[MACE-MPA-0 (machine-learned potential)] tetragonal FeNiB2 (I-4m2): volume = 7.8 Å3/atom
[PET-OMat-S (machine-learned potential)] Ni3Fe (Pmmn), +1% biaxial strain in the (001) plane: strain energy = 2.255 meV/atom, average in-plane normal stress (+ tensile, − compressive) = 3.251 GPa
[GGA-PBEsol] ordered MoS0.5Se1.5, two-dimensional structure, ε_biax = -1.6% in plane: hole effective mass (harmonic mean over directions) = 0.700 m0, strain energy = 8.027 meV/atom, mean normal membrane stress (tension positive) = -2.577 N/m
[GFN1-xTB (tight binding)] CSi3 (P-4m2): wavenumber of the lowest-lying optical phonon at the Brillouin zone centre (negative if imaginary) = 181.5 cm^-1
[GGA-PBE] orthorhombic Lu4Mn13C4 (Cmmm): E_f = 0.01 eV/atom
[r2SCAN+D3(BJ)] AlNbAs2Cl2 (P2/m): volume = 20.7 Å3/atom
[GGA-PBEsol] LaScO3 (P3m1): hole effective mass (harmonic mean over directions) = 1.987 m0
[LDA] inverse perovskite Ti3AlN, +1% axial strain in the [110] direction: volume = 13.4 Å3/atom
[BLYP] cubic WO3: arithmetic mean of the Voigt and Reuss shear moduli = 119.4 GPa, Young's modulus E in the Hill approximation = 304.4 GPa, ΔE relative to P6/mmm = -8.75 meV/atom, Poisson's ratio ν_H in the Hill approximation = 0.274, longitudinal sound velocity v_l (polycrystalline) = 7.561 km/s
[GGA-PBEsol] trigonal Ti2C (R-3m), -0.5% isotropic strain within the (10-10) plane: lattice parameter a = 3.057 Å, c = 14.23 Å, calculated density = 4.680 g/cm3, average nearest-neighbor distance = 2.093 Å, min. Ti–1NN distance = 2.093 Å, maximum distance from Ti to its first-shell neighbors = 2.100 Å
[GGA-PBEsol] RuPtGeSi (P21), on the lattice of FePtGeSi: computed band gap E_g = 0.00 eV
[MACE-MPA-0 (machine-learned potential)] orthorhombic ZrP2 (Pnma), [010] axis strained by +3%, remaining dimensions unchanged: strain energy = 9.998 meV/atom, uniaxial stress (tension positive) = 6.421 GPa
[PBE+D3] cubic spinel CdIn2O4 (remark: doubtful): volume = 14.0 Å3/atom [lab value: volume 13.75 Å³/atom (diffraction)]
[PBE+U] monoclinic Li3CrFe4O8 (C2/m): largest local spin magnetic moment μ_spin = 4.260 Bohr magnetons
[rev-vdW-DF2] monoclinic SnWS4 (P2/m): wavenumber of the lowest-lying optical phonon at the Brillouin zone centre (negative if imaginary) = -46.81 cm^-1
[PET-OMAD-S (machine-learned potential)] orthorhombic In2Al2AsSb3 (Pmm2): E_f = -0.13 eV/atom